Calculated properties

| formula | symmetry | system | experiment | method | remark | result |
|---|---|---|---|---|---|---|
| InGaSe2 | P-3m1, No. 164 | under -1.2% of biaxial strain in the (0001) plane | - | HSE06 hybrid DFT | - | calculated widest band gap in the vicinity of the Fermi level 1.529 eV; calculated energy separation between the highest filled and lowest empty states 1.529 eV |
| NaBiS2 | Fdd2, No. 43 | (100) slab, 10.2 Å film | - | PBE+D3(BJ) | - | ionisation energy 4.91 eV |
| SrEuSi3Ge | Imm2, No. 44 | - | - | r2SCAN meta-GGA | doubtful: it includes the strain energy of another functional's geometry | ΔE_mix vs. I-4m2 SrEuGe4 and I-4m2 SrEuSi4 11.21 meV atom⁻¹ |
| α-quartz SiO2 | - | Ge(Si), 1 in 9 | - | DFT (PBE) | - | substitution energy E_sub 3.71 eV |
| rock salt KI | - | neutral I(i), 32-atom cell, K-rich | - | DFT-LDA | doubtful: it includes the strain energy of another functional's geometry | defect formation energy 4.64 eV |
| GaAl4P5 | I-4, No. 82 | Se(P) (next to 4 Al), 1 in 15 | - | DFT (PBEsol) | - | calculated widest band gap in the vicinity of the Fermi level 1.480 eV; calculated energy separation between the highest filled and lowest empty states 0.000 eV |
| PbCdSSe | P3m1, No. 156 | (11-20) slab, 4.1 Å film | - | r2SCAN meta-GGA | - | ionisation energy 5.41 eV |
| SrCa5SnGeO2 | Amm2, No. 38 | - | - | SevenNet-0 (machine-learned potential) | - | Voigt–Reuss–Hill shear modulus 30.20 GPa; Young's modulus (Voigt–Reuss–Hill average) 76.14 GPa; highest Γ-point phonon frequency of the simulation cell 327.9 cm⁻¹; ΔE_mix vs. P4/mmm Sr6SnGeO2 and P4/mmm Ca6SnGeO2 3.664 meV atom⁻¹; Poisson's ratio νH in the Hill approximation 0.261; isotropic aggregate VP 5.014 km s⁻¹ |
| AlAg | P4/mmm, No. 123 | - | - | DFT (PBEsol) | - | average DOS within approximately ±0.4 eV of the Fermi level 0.363 states/eV per atom |
| ZnS | - | (110)-oriented slab, about 10 Å thick, with Se for the outermost S | - | DFT-LDA | - | ionisation energy 5.87 eV |
| skippenite (Bi2Se2Te) | R-3m | sheet, 2 layers | - | PET-OMat-S+D3(BJ) (machine-learned potential) | - | cleavage energy Ecl 0.35 J m⁻² |
| Zn4SSeTe2 | P3m1, No. 156 | neutral V(Zn) (next to 3 S and 1 Te), 32-atom cell | - | r2SCAN meta-GGA | - | avg. 1NN radial relaxation around the defect (+ outward, − inward) -0.018 Å; maximum atomic displacement in the host lattice 0.241 Å |
| HfGeO4 | Cmmm, No. 65 | (100) slab, 9.7 Å film | - | HSE06@PBE | - | calculated energy band gap 2.43 eV |
| Co3NiSi4 | P21 | (100) surface, 8.9 Å film | - | DFT (PBE) | - | average DOS within approximately ±0.2 eV of the Fermi level 0.759 states/eV per atom |
| HfNb2TiSi4 | R3m, No. 160 | neutral V(Nb) (site 1 of 2), 32-atom cell, from the pure elements | - | vdW-DF-cx | doubtful: it includes the strain energy of another functional's geometry | defect formation energy 1.97 eV |
| Ni4GeSi3 | R3, No. 146 | Fe(Ni) (next to 1 Ge, 6 Ni and 6 Si), 25% Fe | - | AM05 | - | average DOS within approximately ±0.4 eV of the Fermi level 0.377 states/eV per atom |
| HfTi2N3 | P-3m1 | (10-10) surface, 8.0 Å film | - | DFT (PBE) | - | surface energy 2.51 J m⁻² |
| YNi5 | P6/mmm, No. 191 | neutral Y(Ni) (6-fold site), 36-atom cell, Ni-rich | - | DFT (PBE) | - | defect formation energy 3.33 eV |
| SnSi5 | Imm2, No. 44 | (010) slab, 17.8 Å film, hydrogen-capped | - | HSE06@PBE | - | ionisation energy 4.60 eV |
| chalcopyrite AgGaSe2 | I-42d, No. 122 | As(Se), 1 in 16 | - | DFT-LDA | - | net magnetic moment of the simulation cell (spin only) 0.926 μB; max. atomic spin moment ms 0.372 μB |
| LaFeSi | P4/nmm, No. 129 | (101) slab, 10.5 Å film | LaFeSi (P4/nmm): work function 3.2 eV (powder) | r2SCAN meta-GGA | doubtful | WF 3.90 eV |
| TiAlAs | Fdd2 | (010) surface, 6.7 Å film | - | PET-OMat-S (machine-learned potential) | - | surface energy 1.36 J m⁻² |
| Na3BN2 | P2_1/c, No. 14 | Hg(B), 1 in 4 | - | DFT (PBE) | - | net magnetic moment of the simulation cell (spin only) 0.999 μB; max. atomic spin moment ms 0.323 μB |
| Hf3TaS3Se5 | Pm, No. 6 | isolated sheet, 2 layers | - | PBE+D3(BJ) | - | average DOS within approximately ±0.2 eV of the Fermi level 0.285 states/eV per atom |
| demicheleite-(Cl) (BiSCl) | Pnma, No. 62 | - | a = 7.751, b = 3.995, c = 9.992 Å (diffraction, on the paper's own axes), density 6.04 g/cm³ (298 K, X-ray) | r2SCAN+D3(BJ) | - | unit-cell edge length a 7.808 Å; lattice constant b 3.989 Å; lattice parameter c 9.920 Å; mass density 5.945 g/cm³; mean nearest-neighbor separation 2.712 Å; mean interatomic distance between chlorine and its 2 nearest neighbouring atoms 2.908 Å |
| Cd2SeTe | P3m1, No. 156 | (11-20) slab, 8.9 Å film | - | DFT-LDA | - | ionisation energy 5.78 eV |
| VCrCl6 | - | isolated sheet | - | r2SCAN meta-GGA | - | magnetization M 0.62 Bohr magnetons per atom |
| InGaSbAs | R3m, No. 160 | (11-20) slab, 8.8 Å film | - | DFT (PBE) | - | ionisation energy 4.73 eV |
| Cs2PbCdBr5Cl | P4/mmm, No. 123 | - | - | HSE06@PBE | - | calculated energy band gap 2.18 eV |
| Ca2MgCdN2I2 | Cmm2 | - | - | DFT (PBEsol) | - | volume 25.5 Å³ per atom |
| W2Mo3 | C2/m, No. 12 | (100) slab, 7.0 Å film | - | DFT (PBE) | - | average DOS within approximately ±0.2 eV of the Fermi level 0.860 states/eV per atom |
| SnTi2O6 | C2, No. 5 | neutral H(i), 36-atom cell | - | r2SCAN+D3(BJ)-ATM | - | net magnetic moment of the simulation cell (spin only) 1 μB; max. atomic spin moment ms 0.130 μB |